DFT results

Pd₃₂C in Pm3̄m, no spin | DFT (r2SCAN) | D_calc 11.68 g/cm^3 | cohesive energy per atom 4.18 eV atom⁻¹ | density of states at the Fermi energy 1.828 per eV per atom
stannite CuZn2InS4 in I-42m, Mg on In's site | the study of a defect (r2SCAN, against HSE06's band edges, with one trapped carrier's self-interaction removed) | formation energy of the defect with the Fermi level at mid-gap, under growth conditions that favour it 0.23 eV
příbramite (copper antimony diselenide) in Pnma | DFT (r2SCAN) | D_calc 5.92 g/cm^3 | energy above the convex hull of competing phases -11 meV/atom | cohesive energy per atom 3.12 eV atom⁻¹
Ag2In2Se3S in C2 | DFT (r2SCAN) | shear modulus of elasticity 14 GPa | Young's modulus (Y) 38 GPa
Tm₃Ga₅O₁₂ garnet | HSE06+D3 (remark: 4f levels left out) | theoretical E_g^dir 5.49 eV | theoretical electronic band gap E_g with SOC included 5.48 eV
Cs₃GeTe₃(111) surface in C2/c | r2SCAN+rVV10 | surface energy 0.27 J/m2
ScMn6Ge6 in P6/mmm, (10-11) surface | RPBE | vacuum work function 4.39 eV
Rb₂GeSe₃ in C2/m | r2SCAN+rVV10 | volume 33.5 A^3/atom [measured: volume = 33.99 Å³/atom (diffraction)]
Sr3WO6 in P21/c | DFT (r2SCAN) | incompressibility 117 GPa
CeVO3 in Pnma | DFT (r2SCAN) | D_calc 6.68 g/cm^3 | energy above the convex hull of competing phases -60 meV/atom | cohesive energy per atom 6.68 eV atom⁻¹ [measured: density = 6.69 g/cm³ (perovskite, from unit-cell volume)]
Rb2Hg3Se4 in Ibam | the study of doping limits (r2SCAN+rVV10, against HSE06's band edges) | n-type Fermi-level pinning position below the conduction band edge 0.30 eV
Hf₇Sn₈TaF₄₈ in I4/mmm | r2SCAN0 | formation energy from the elements -3.39 eV atom⁻¹
WPd₄(0001) surface in R3̄m | r2SCAN+rVV10 | vacuum work function 5.45 eV
1T-ZrTe2 in P-3m1 | rev-vdW-DF2 | formation energy from the elements -0.90 eV atom⁻¹ [measured: formation enthalpy = -294.1 kJ/mol (powder, 298.15 K, fluorine combustion calorimetry)]
CuCd2GaSe4 in I-42m | DFT (r2SCAN) | incompressibility 59 GPa
half-Heusler TiFeSb, no spin | DFT (r2SCAN) | incompressibility 149 GPa